DFT results

HfZrSe4 (I-4m2), (100) surface, 10.5 Å film / PBE / computed minimum direct band gap 0.801 eV
Mo1 S3 Se1 W1 (#156), substitutional I impurity at the Se site, 1 of 4 replaced / PBE (remark: doubtful: it includes the strain energy of another functional's geometry) / substitution energy E_sub 1.90 eV
gallium(II) selenide, 2D sheet / PBE0@PBE / computed VBM–CBM gap 3.68 eV
ordered W₀.₅Mo₀.₅Se₂ (#164), neutral Mo vacancy defect, 36-atom supercell / LDA (remark: doubtful) / M_tot per cell 0.002 Bohr magnetons
S1 Se1 Sn1 (#12), substitutional Nb impurity at the Sn site (next to 2 S and 4 Se), 12.5% Nb-doped / vdW-DF-C09 (remark: doubtful: the moment doesn't fit the electron count, so bands are partly filled on this k-mesh) / M_tot per cell 0.550 Bohr magnetons / largest atomic spin magnetic moment 0.257 Bohr magnetons
Cd4 Hg1 Mg1 S3 Se3 (#8) / LAK / orientationally averaged effective hole mass (harmonic average) 0.404 m₀
Sr2Bi2O4BrCl (Amm2) / r²SCAN / orientationally averaged effective hole mass (harmonic average) 2.679 m₀
fergusonite YNbO4 (C2/c), (010) surface, 16.4 Å film / r²SCAN / electron affinity 3.56 eV
Al6 As7 Ga2 P1 (#8) / PBE / formation energy from the elements -0.46 eV atom⁻¹
Al2 Ga6 S2 Se3 Te3 (#6) / PET-OMAD-S+D3(BJ) (machine-learned potential) / bulk modulus B 37 GPa
Sn2GeSi (P3m1), neutral Sn-on-Ge antisite (next to 1 Ge and 3 Sn), 32-atom cell, from the pure elements / r²SCAN / ΔEf 0.27 eV
In6 S5 Te1, 2D sheet / PBEsol (remark: doubtful: the cell and its end members may not have kept one structure) / mixing enthalpy ΔH_mix with respect to InTe and InS in the same 2D structure 7.592 meV/atom
S4 Sn1 Ti1(110) surface (#74), film 5.0 angstroms in thickness / PBE / electron affinity 5.23 eV
Fe2 Ni2 S3 Te1 Tl2 (#5) / PBEsol (remark: not the ground state) / volumetric mass density 7.585 g/cm3 / average nearest-neighbor distance ⟨dNN⟩ 2.424 Å / unit-cell parameter a 5.294 Å / lattice parameter b 13.44 Å / c 5.302 Å / β (conventional cell) 90.26 degrees
2H-silicon(0001) surface, film thickness: 9.5 Å, termination: H / HSE06@PBE / computed VBM–CBM gap 1.49 eV [experiment: bulk Si (4-layer polytype, P63/mmc): band gap = 1.2 eV (optical transmission)]
Cl2 Fe1 H4 O2 (#12), neutral Cl vacancy defect, 36-atom supercell / HSE03 / computed highest occupied to lowest unoccupied eigenvalue gap 1.486 eV / M_tot per cell 15 Bohr magnetons / largest atomic spin magnetic moment 3.677 Bohr magnetons
In1 P2 S7 Tl1 (#5), substitutional Ge impurity at the P site, 1 of 6 replaced / PET-OMat-S (machine-learned potential) / substitution energy E_sub 0.61 eV
Ga2 Mg1 Sc2(100) surface (#127), film 3.6 angstroms in thickness / PBEsol / E_surf 1.52 J/m2
Cd1 Cs1 Se1 Te2 Y1 (#63) / PBE / electron effective mass m* 0.32 m₀
BiSb3Te6, As substituting for Te (site 3 of 6) in a sheet, 1 in 18 / PBEsol / unit-cell parameter a 4.225 Å / lattice parameter b 23.69 Å / z_max − z_min of the atomic positions 3.940 Å / mean shortest interatomic distance from the doping site 2.617 Å / areal strain based on area per atom -1.215 %
Ga2 N1 P1(11-20) surface (#156), film 7.0 angstroms in thickness / PBE+D3(BJ) (remark: doubtful: it includes the strain energy of another functional's geometry) / E_surf 0.76 J/m2
SnSiO4 (Pmn21), (100) surface, 9.0 Å film / PBE / computed minimum direct band gap 0.342 eV
ordered CdS₀.₇₅Te₀.₂₅(11-20) surface (#166), film 9.7 angstroms in thickness / PBEsol / electronic DOS in a window of about ±0.2 eV centered on the Fermi energy 0.209 states/eV per atom
Al3 As2 P1(11-20) surface (#156), film 8.0 angstroms in thickness / r²SCAN+D3(BJ) / computed VBM–CBM gap 1.55 eV